DFT-PBE predicts that ordered Ba₀.₅Sr₀.₅HfO₃ (space group No. 123) (under 3 GPa) has a V/N of 14.2 Å^3/atom.
DFT (LDA) gives Pb5S4Se (space group C2/m) (+3% biaxial strain in the (001) plane) a V/N of 26.5 Å^3/atom.
PET-MAD-S 1.6 (machine-learned potential) predicts that ZrBe₅ (space group No. 191) has a V/N of 10.4 Å^3/atom.
As measured, unstrained TiN (Fm-3m) has a volume of 9.51 Å³/atom (diffraction). GFN1-xTB (tight binding) predicts that TiN (+1.5% strain applied along the [001] axis) has a V/N of 9.2 Å^3/atom.
PBE+D3(BJ) gives Al2SeS (space group P3m1) a V/N of 22.9 Å^3/atom.
As measured, unstrained NiP2 (C2/c) has a volume of 14.59 Å³/atom (diffraction). MACE-MPA-0+D3(BJ) (machine-learned potential) predicts that monoclinic NiP2 (space group C2/c) (-0.8% biaxial strain in the (100) plane) has a V/N of 14.0 Å^3/atom.
SevenNet-0+D3(BJ) (machine-learned potential) gives ZnSnO₂ (space group No. 99) a V/N of 15.0 Å^3/atom.
MACE-MPA-0 (machine-learned potential) gives NbSnO₃ (space group No. 221) a V/N of 14.0 Å^3/atom.
DFT (LDA) predicts that Ni3Pt (space group Fm-3m) (remark: doubtful) has a V/N of 11.3 Å^3/atom.
r2SCAN+SOC predicts that AuCuSn2 (space group P-3m1) has a V/N of 20.6 Å^3/atom.
DFT (r2SCAN) gives ZrHfPbBaO₆ (space group No. 47) (+1% strain applied along the [010] axis) a V/N of 14.6 Å^3/atom.
DFT-PBEsol predicts that ordered Si₁.₅Ge₀.₅C (space group No. 8) (under 3 GPa) has a V/N of 12.8 Å^3/atom.
DFT-PBE gives FeRuBi₂O₆ (space group No. 146) (biaxial ε_∥ = -0.8%, (0001) plane) a V/N of 12.8 Å^3/atom.
DFT (r2SCAN) gives ZrMo₃N₂ (space group No. 38) (under 15 GPa) a V/N of 12.6 Å^3/atom.
Measurements on Bi2STe2 (R-3m) find a volume of 32.48 Å³/atom (diffraction). revPBE+D3(BJ) gives Bi₂STe₂ (space group No. 160) a V/N of 29.8 Å^3/atom.
When ZrC (Fm-3m) is measured, the volume is 12.98 Å³/atom (298 K, diffraction). DFT-PBEsol predicts that zinc-blende ZrC has a V/N of 16.1 Å^3/atom.